First-principles data

Task: estimate the LAK result for the (010) face of zirconium titanate (space group No. 18) (10.3 Å film).
Answer: E_vac − E_CBM 3.8 eV

Q: What does r²SCAN give for the (010) face of Al2GaP2As (space group No. 44) (5.9 Å film)?
A: The E_surf is 1.0 J/m^2.

Q: What does PBE+D3(BJ) give for a freestanding sheet of BiSbS3 (space group No. 12) (1 layer)?
A: The E_vac − E_CBM is 5.2 eV.

Q: What does PBE give for Zn2GeSiN4 (space group No. 7)?
A: The unit-cell edge length a is 5.165 Å, the lattice parameter b is 6.411 Å, the c-axis length is 5.397 Å, the ρ_calc is 5.342 g/cc, the average distance from each atom to its closest neighbor is 1.864 Å and the β (conventional cell) is 90.01 deg.

Task: estimate the r²SCAN result for a sheet of BiTaS4 (space group Cm) (2 layers) (remark: doubtful: the cells may differ in a second way, such as a distortion that only some of them made, so their differences needn't come from the stated change).
Answer: electronic density of states near the Fermi level (within about 0.2 eV) 0.251 states/eV per atom

Task: estimate the PBE result for HgCdSeTe (space group Pmm2).
Answer: unit-cell edge length a 4.557 Å, lattice parameter b 4.562 Å, c-axis length 6.423 Å, ρ_calc 6.462 g/cc, average distance from each atom to its closest neighbor 2.756 Å and average nearest-neighbor distance around Te (CN = 4) 2.848 Å

Task: estimate the PBEsol result for the (100) face of Si3C2Ge (space group No. 44) (9.4 Å film).
Answer: calculated minimum direct band gap 0.506 eV

Task: estimate the PBEsol result for a neutral vacant Al site (site 2 of 3) in Al3In3As2Sb4 (space group No. 156) (48-atom cell, from the pure elements).
Answer: E_form 2.5 eV

Q: What does r²SCAN+rVV10 give for InBi2SbS2Te4 (space group No. 6)?
A: The atomic volume is 31 Å^3/atom.

Q: What does PBE give for ZrSi4GeN8 (space group No. 82)?
A: The calculated largest spacing between adjacent energy levels near the Fermi level is 2.296 eV and the calculated HOMO-LUMO gap is 2.296 eV.

Q: What does LDA give for ZnCd2S3 (space group No. 22)?
A: The calculated band gap E_g is 1.1 eV.

Task: estimate the LDA result for B substituting for N (site 2 of 6) in TiMo3CN3 (space group P3m1) (16.7% B).
Answer: electronic density of states near the Fermi level (within about 0.4 eV) 0.480 states/eV per atom

Q: What does PBE give for Sb incorporated on the Te sublattice in a sheet of gallium telluride (1 in 18) (remark: doubtful)?
A: The net spin magnetisation per cell is 0.500 Bohr magnetons and the maximum local spin moment is 0.064 Bohr magnetons.

Task: estimate the AM05 result for Au incorporated on the Pd sublattice in SnPd2Li (space group No. 225) (1 in 16) (remark: doubtful: it includes the strain energy of another functional's geometry).
Answer: energy of substitution 0.6 eV

Q: What does PBE+D3(BJ) give for a sheet of MoWSe4 (space group C2/m) (1 layer)?
A: The ΔE_f is -0.5 eV atom⁻¹.

Task: estimate the r²SCAN result for zincblende zinc sulfide (space group No. 216).
Answer: atomic volume 20 Å^3/atom
Experimentally, it has a volume of 19.09 Å³/atom (diffraction).